First-principles data

Task: estimate the r²SCAN+U+rVV10 result for orthorhombic Al2H3O6V (Pnma).
Answer: calculated bandgap 1.19 eV

Q: What does HSE give for trigonal Br6Cs2Pt (P-3m1)?
A: The calculated bandgap is 2.45 eV.
In experiments on Br6Cs2Pt (Fm-3m), the optical gap is 1.88 eV (powder).

Task: estimate the HSE result for tetragonal BLiSe2 (I-42d).
Answer: average volume per atom 17.6 Å³ per atom

Task: estimate the HSE result for tetragonal AsMnRb (P4/nmm).
Answer: calculated direct gap E_g^dir 1.71 eV

Q: What does GGA-PBE give for cubic CuHfPt6 (Fm-3m)?
A: The average volume per atom is 15.7 Å³ per atom.

Q: What does r²SCAN+rVV10 give for orthorhombic MnS2 (Pnnm)?
A: The mass density is 3.56 g/cm³, the energy above the lowest-energy combination of other phases is 91 meV/atom, the cohesive energy per atom is 3.91 eV atom⁻¹ and the density of states at the Fermi level is 0.03 per eV per atom.
As measured, MnS2 (hauerite, Pa-3) has a density of 3.46 g/cm³ (specific gravity).

Task: estimate the r²SCAN result for NaMnCl3 (R-3).
Answer: E_form -1.81 eV atom⁻¹
Measurements on it find a formation enthalpy of -214.5 kcal/mol (298 K, solution calorimetry).

Task: estimate the r²SCAN result for defect chalcopyrite ZnGa2S4 (I-4).
Answer: average volume per atom 21.0 Å³ per atom